Formula	Symmetry	Case	Theory	Volume [Å³/atom]	measured
Pb5SeSnTe5	No. 8	-	GGA-PBEsol	32.1	-
CuZr	Cm	-4.5% uniaxial strain along [001]	r²SCAN	17.2	-
Pd3S	No. 63	uniaxial strain ε = -3% along [100]	HSE	15.6	-
C10H4N2S2	No. 2	(010)-plane biaxial strain: +0.5%	r2SCAN+D3(BJ)	12.4	unstrained C10H4N2S2 (P-1): volume 12.78 Å³/atom (173 K, diffraction)